DFT (PBEsol) run on cubic ordered PuAs0.25P0.75 in Pm-3m finished: V/N = 22 Å^3/atom
HSE06 hybrid DFT run on orthorhombic LaO8RuSr3Zn in Amm2 finished: V/N = 14 Å^3/atom
MACE-MPA-0 (machine-learned potential) run on triclinic Co-Pt-Ni-Cu compound Co2Pt3NiCu2 in P-1 finished: V/N = 13 Å^3/atom
r2SCAN meta-GGA run on hexagonal Pd-Cd compound Pd3Cd in P6_3/mmc finished: V/N = 16 Å^3/atom
DFT (PBEsol) run on HfNiGe in Pnma finished: V/N = 15 Å^3/atom
PET-OMAD-S+D3(BJ) (machine-learned potential) run on hexagonal caesium bromide in P6_3/mmc finished: V/N = 43 Å^3/atom
PET-MAD-S 1.6 (machine-learned potential) run on WIr2Al in P4/mmm finished: V/N = 14 Å^3/atom
vdW-DF2 run on monoclinic arsenic in P2_1/c finished: V/N = 28 Å^3/atom; vs expt.: As (R-3m): volume 21.53 Å³/atom (diffraction)
PET-OMAD-S (machine-learned potential) run on tetragonal Ba-La-Zn compound BaLa2Zn3 in P4/mmm (remark: doubtful: it relaxed to a cell whose proportions differ from the given one's by over 8%) finished: V/N = 27 Å^3/atom
PET-OMAD-S (machine-learned potential) run on D024 Pt3Zr in P6_3/mmc finished: V/N = 16 Å^3/atom; vs expt.: Pt3Zr (Pm-3m): volume 15.88 Å³/atom (diffraction)
r2SCAN meta-GGA run on tetragonal ordered Sn0.75Si0.25O2 in P-4m2 finished: V/N = 25 Å^3/atom
r2SCAN meta-GGA run on GaAl2Sb3 in Cc finished: V/N = 29 Å^3/atom
WC run on tetragonal Mo-Ni-Al compound MoNi2Al in P4/mmm finished: V/N = 12 Å^3/atom
DFT (PBEsol) run on Hf5Co4Zn in P4/mmm finished: V/N = 16 Å^3/atom
DFT (PBEsol) run on tetragonal Ca-Ti-Ir compound CaTi2Ir2 in I4/mmm finished: V/N = 19 Å^3/atom
PET-OMat-S (machine-learned potential) run on tetragonal calcium cobalt palladium germanide (CaCoPdGe2) in I-4m2 finished: V/N = 18 Å^3/atom